Computed values

1. L12 MnPt₃ in Pm3̄m: r2SCAN density of states within about 0.2 eV of the Fermi level 0.681 states/eV per atom, mean Fermi velocity 4.703 10⁵ m/s, spin polarisation near the Fermi level 16.03 %, largest spin moment on one atom 4.056 μB; vs experimental value: ordered moment = 3.6 μB (for Mn, 77 K, neutron diffraction with magnetization)
2. Ruddlesden-Popper Sr2ZrO4 in I4/mmm, at 4 GPa: PBE lattice constant a 4.106 Å, lattice constant c 12.68 Å, density 5.135 g/cm³, mean distance to the nearest neighbour 2.158 Å, mean distance from the Zr site to its 6 nearest neighbours 2.071 Å
3. Fe2Co in Fmmm: LDA (VWN) density of states within about 0.2 eV of the Fermi level 0.960 states/eV per atom, mean Fermi velocity 3.172 10⁵ m/s, spin polarisation near the Fermi level -29.65 %, largest spin moment on one atom 2.431 μB
4. Zn₄Mn in Im3̄m: revTPSS (remark: not the ground state; doubtful) density of states within about 0.4 eV of the Fermi level 0.735 states/eV per atom
5. W2S3Te in P3m1, -3.6% uniaxial strain along [1-100]: LDA mean electron effective mass 0.48 m_e
6. double perovskite BiYBa₂O₆: r2SCAN bulk modulus 128 GPa
7. BiSb3S6, sheet, +1.6% biaxial strain in its plane: LDA energy relative to the unstrained cell 2.794 meV/atom, mean in-plane stress, positive in tension 1.194 N/m
8. NbTiPb₂O₆ in P4/mmm: PBEsol density of states within about 0.2 eV of the Fermi level 0.242 states/eV per atom, spin polarisation near the Fermi level 1.62 %, shear modulus (Hill average) 78.53 GPa, Young's modulus (Hill average) 207.1 GPa, largest spin moment on one atom 0.070 μB, Poisson's ratio (Hill average) 0.319
9. Zn₂BeS₂Te in Imm2: PBE mean electron effective mass 0.20 m_e
10. MnFeLa₂O₆ in Fm3̄m: LDA density of states within about 0.2 eV of the Fermi level 0.418 states/eV per atom, spin polarisation near the Fermi level -54.93 %, shear modulus (Hill average) 102.7 GPa, Young's modulus (Hill average) 258.0 GPa, elastic constant C11 334.6 GPa, elastic constant C12 96.91 GPa
11. Cr₂Cs₆O₅ in Cm: PBE shortest distance from Cr to its first shell of neighbours 1.786 Å, longest distance from Cr to its first shell of neighbours 1.854 Å
12. NbMnB in Fmmm: PBE net magnetic moment 0.31 μB/atom
13. Al₂LuYO₆ in P3̄m1, biaxial ε_∥ = -1%, (101̄0) plane: PBEsol calculated band gap 3.51 eV
14. ordered Ga₁.₅Al₀.₅O₃ in Cm, -2% axial strain in the [001] direction: GFN1-xTB (tight binding) volume 10.9 Å³/atom
15. tungsten dioxide in P2₁/c: r2SCAN (remark: doubtful: it includes the strain energy of another functional's geometry) formation energy -1.79 eV/atom; vs experimental value: formation enthalpy = -589.6 kJ/mol (298 K, Kubaschewski thermochemical tables)
16. ZnCuSrGe₂ in I4̄m2, biaxial ε_∥ = -0.75%, (001) plane: PBEsol lattice constant a 4.184 Å, lattice constant c 10.52 Å, density 6.522 g/cm³, mean distance to the nearest neighbour 2.642 Å, shortest distance from Cu to its first shell of neighbours 2.498 Å, longest distance from Cu to its first shell of neighbours 2.498 Å